Simulation summary

At the MACE-MPA-0 (machine-learned potential) level, Li<sub>2</sub>SnSTe<sub>2</sub> (P3m1) shows a C44 of 11.77 GPa, a Poisson's ratio (Voigt–Reuss–Hill average) of 0.334, a polycrystalline longitudinal elastic wave velocity v<sub>l</sub> of 2.806 km/s, a transverse elastic wave velocity in the polycrystal of 1.400 km/s and an elastic Debye temperature θ<sub>D</sub> of 161.7 K. At the SevenNet-0 (machine-learned potential) level, MoCo2Pt (P4/mmm) shows a C44 of 64.29 GPa, a Poisson's ratio (Voigt–Reuss–Hill average) of 0.381, a polycrystalline longitudinal elastic wave velocity v<sub>l</sub> of 4.900 km/s, a transverse elastic wave velocity in the polycrystal of 2.145 km/s and an elastic Debye temperature θ<sub>D</sub> of 307.4 K. According to MACE-MPA-0 (machine-learned potential), Ta<sub>5</sub>Mn<sub>4</sub>Rh (P4/mmm) has a C44 of 94.87 GPa, a Poisson's ratio (Voigt–Reuss–Hill average) of 0.340, a polycrystalline longitudinal elastic wave velocity v<sub>l</sub> of 4.971 km/s, a transverse elastic wave velocity in the polycrystal of 2.445 km/s and an elastic Debye temperature θ<sub>D</sub> of 333.8 K. At the EAM (force field) level, FePt4Ni4 (I4/mmm) shows a C44 of 81.49 GPa, a Poisson's ratio (Voigt–Reuss–Hill average) of 0.375, a polycrystalline longitudinal elastic wave velocity v<sub>l</sub> of 4.147 km/s, a transverse elastic wave velocity in the polycrystal of 1.853 km/s and an elastic Debye temperature θ<sub>D</sub> of 268.9 K. According to SevenNet-0 (machine-learned potential), Cr<sub>7</sub>Al (I4/mmm) has a C44 of 15.90 GPa, a Poisson's ratio (Voigt–Reuss–Hill average) of 0.426, a polycrystalline longitudinal elastic wave velocity v<sub>l</sub> of 5.517 km/s, a transverse elastic wave velocity in the polycrystal of 1.985 km/s and an elastic Debye temperature θ<sub>D</sub> of 293.3 K. At the SevenNet-0 (machine-learned potential) level, LiBa2AgP2 (P-6m2) shows a C44 of 17.11 GPa, a Poisson's ratio (Voigt–Reuss–Hill average) of 0.317, a polycrystalline longitudinal elastic wave velocity v<sub>l</sub> of 3.945 km/s, a transverse elastic wave velocity in the polycrystal of 2.042 km/s and an elastic Debye temperature θ<sub>D</sub> of 229.0 K. According to SevenNet-0+D3(BJ) (machine-learned potential), LuScCu<sub>2</sub>O<sub>2</sub>Se<sub>2</sub> (P4mm) has a C44 of 19.38 GPa, a Poisson's ratio (Voigt–Reuss–Hill average) of 0.368, a polycrystalline longitudinal elastic wave velocity v<sub>l</sub> of 4.540 km/s, a transverse elastic wave velocity in the polycrystal of 2.075 km/s and an elastic Debye temperature θ<sub>D</sub> of 284.1 K. At the MACE-MPA-0 (machine-learned potential) level, TiNi<sub>6</sub>Ge<sub>6</sub> (P6/mmm) shows a C44 of 68.72 GPa, a Poisson's ratio (Voigt–Reuss–Hill average) of 0.297, a polycrystalline longitudinal elastic wave velocity v<sub>l</sub> of 5.708 km/s, a transverse elastic wave velocity in the polycrystal of 3.068 km/s and an elastic Debye temperature θ<sub>D</sub> of 429.1 K. At the PET-OMAD-S (machine-learned potential) level, Mg<sub>5</sub>RhCu (P4/mmm) shows a C44 of 35.60 GPa, a Poisson's ratio (Voigt–Reuss–Hill average) of 0.300, a polycrystalline longitudinal elastic wave velocity v<sub>l</sub> of 5.046 km/s, a transverse elastic wave velocity in the polycrystal of 2.697 km/s and an elastic Debye temperature θ<sub>D</sub> of 337.8 K. At the SevenNet-0 (machine-learned potential) level, ordered Zr<sub>0.8</sub>Ti<sub>0.2</sub>In (P4/mmm) shows a C44 of 44.41 GPa, a Poisson's ratio (Voigt–Reuss–Hill average) of 0.398, a polycrystalline longitudinal elastic wave velocity v<sub>l</sub> of 4.002 km/s, a transverse elastic wave velocity in the polycrystal of 1.647 km/s and an elastic Debye temperature θ<sub>D</sub> of 199.2 K. At the SevenNet-l3i5 (machine-learned potential) level, HfZrTi<sub>2</sub>Cr<sub>2</sub>Ru<sub>2</sub> (P-4m2) shows a C44 of 9.78 GPa, a Poisson's ratio (Voigt–Reuss–Hill average) of 0.442, a polycrystalline longitudinal elastic wave velocity v<sub>l</sub> of 4.795 km/s, a transverse elastic wave velocity in the polycrystal of 1.541 km/s and an elastic Debye temperature θ<sub>D</sub> of 207.6 K. At the DFT-r2SCAN level, MgYCu<sub>2</sub> (Fm-3m) shows a C44 of 21.05 GPa, a Poisson's ratio (Voigt–Reuss–Hill average) of 0.362, a polycrystalline longitudinal elastic wave velocity v<sub>l</sub> of 4.374 km/s, a transverse elastic wave velocity in the polycrystal of 2.031 km/s and an elastic Debye temperature θ<sub>D</sub> of 259.3 K. According to SevenNet-l3i5 (machine-learned potential), KNi<sub>2</sub>Se<sub>2</sub> (I4/mmm) (using the KNi<sub>2</sub>S<sub>2</sub> cell parameters) has a C44 of 19.27 GPa, a Poisson's ratio (Voigt–Reuss–Hill average) of 0.388, a polycrystalline longitudinal elastic wave velocity v<sub>l</sub> of 3.207 km/s, a transverse elastic wave velocity in the polycrystal of 1.372 km/s and an elastic Debye temperature θ<sub>D</sub> of 174.6 K. Experiment gives unstrained KNi2Se2 (ThCr2Si2-type tetragonal, I4/mmm) a Debye temperature of 211 K (powder, calorimetric, specific heat). According to SevenNet-l3i5 (machine-learned potential), NiPb<sub>4</sub> (P3<sub>1</sub>21) has a C44 of 7.39 GPa, a Poisson's ratio (Voigt–Reuss–Hill average) of 0.400, a polycrystalline longitudinal elastic wave velocity v<sub>l</sub> of 2.066 km/s, a transverse elastic wave velocity in the polycrystal of 0.844 km/s and an elastic Debye temperature θ<sub>D</sub> of 94.69 K. According to DFT-r2SCAN, Ba2VO4 (I4/mmm) has a C44 of 33.95 GPa, a maximum local spin moment of 0.847 μB, a Poisson's ratio (Voigt–Reuss–Hill average) of 0.280, a polycrystalline longitudinal elastic wave velocity v<sub>l</sub> of 5.209 km/s, a transverse elastic wave velocity in the polycrystal of 2.880 km/s and an elastic Debye temperature θ<sub>D</sub> of 386.0 K. At the SevenNet-l3i5 (machine-learned potential) level, Pt<sub>5</sub>Au (P-62m) (using the Pt<sub>5</sub>Cu cell parameters) shows a C44 of 53.70 GPa, a Poisson's ratio (Voigt–Reuss–Hill average) of 0.393, a polycrystalline longitudinal elastic wave velocity v<sub>l</sub> of 4.202 km/s, a transverse elastic wave velocity in the polycrystal of 1.762 km/s and an elastic Debye temperature θ<sub>D</sub> of 239.5 K. According to SevenNet-0 (machine-learned potential), Ni5Li2Sn (I4/mmm) (remark: doubtful: it relaxed to a cell whose proportions differ from the given one's by over 8%) has a C44 of 88.87 GPa, a Poisson's ratio (Voigt–Reuss–Hill average) of 0.361, a polycrystalline longitudinal elastic wave velocity v<sub>l</sub> of 5.118 km/s, a transverse elastic wave velocity in the polycrystal of 2.384 km/s and an elastic Debye temperature θ<sub>D</sub> of 349.8 K. At the PET-OMAD-S (machine-learned potential) level, ordered Sr<sub>0.25</sub>Ba<sub>0.75</sub>Au (P3m1) shows a C44 of 2.38 GPa, a Poisson's ratio (Voigt–Reuss–Hill average) of 0.377, a polycrystalline longitudinal elastic wave velocity v<sub>l</sub> of 2.086 km/s, a transverse elastic wave velocity in the polycrystal of 0.928 km/s and an elastic Debye temperature θ<sub>D</sub> of 92.98 K. At the MACE-MPA-0 (machine-learned potential) level, TaAg<sub>6</sub>Sb (P4/mmm) shows a C44 of 28.21 GPa, a Poisson's ratio (Voigt–Reuss–Hill average) of 0.385, a polycrystalline longitudinal elastic wave velocity v<sub>l</sub> of 3.241 km/s, a transverse elastic wave velocity in the polycrystal of 1.400 km/s and an elastic Debye temperature θ<sub>D</sub> of 176.9 K. According to MACE-MPA-0 (machine-learned potential), Al<sub>7</sub>NP<sub>6</sub> (R3m) has a C44 of 37.36 GPa, a Poisson's ratio (Voigt–Reuss–Hill average) of 0.334, a Vickers hardness (empirical model) of 5.526 GPa, a polycrystalline longitudinal elastic wave velocity v<sub>l</sub> of 7.836 km/s, a transverse elastic wave velocity in the polycrystal of 3.909 km/s and an elastic Debye temperature θ<sub>D</sub> of 487.2 K. According to PET-MAD-S 1.6 (machine-learned potential), Sc<sub>3</sub>O<sub>4</sub>At (P4/mmm) has a C44 of 18.18 GPa and a Poisson's ratio (Voigt–Reuss–Hill average) of 0.261. At the MACE-MPA-0 (machine-learned potential) level, Ba<sub>5</sub>Sb<sub>2</sub>OS (P4/mmm) shows a C44 of 16.86 GPa, a Poisson's ratio (Voigt–Reuss–Hill average) of 0.255, a polycrystalline longitudinal elastic wave velocity v<sub>l</sub> of 3.466 km/s, a transverse elastic wave velocity in the polycrystal of 1.989 km/s and an elastic Debye temperature θ<sub>D</sub> of 196.6 K. At the DFT-PBEsol level, AuCuO<sub>2</sub> (R-3m) (using the YCuO<sub>2</sub> cell parameters) shows a C44 of -17.72 GPa. At the MACE-MPA-0 (machine-learned potential) level, Ba2LuWO6 (P4/mmm) shows a C44 of 60.85 GPa, a Poisson's ratio (Voigt–Reuss–Hill average) of 0.267, a polycrystalline longitudinal elastic wave velocity v<sub>l</sub> of 5.286 km/s, a transverse elastic wave velocity in the polycrystal of 2.981 km/s and an elastic Debye temperature θ<sub>D</sub> of 398.8 K.